First-principles data

formula & space group & functional & volume [Å³ per atom] & observed \\
\hline
rhombohedral CsNdTe$_2$ & R-3m & r²SCAN+rVV10 & 41.3 & volume 40.78 Å³/atom (diffraction) \\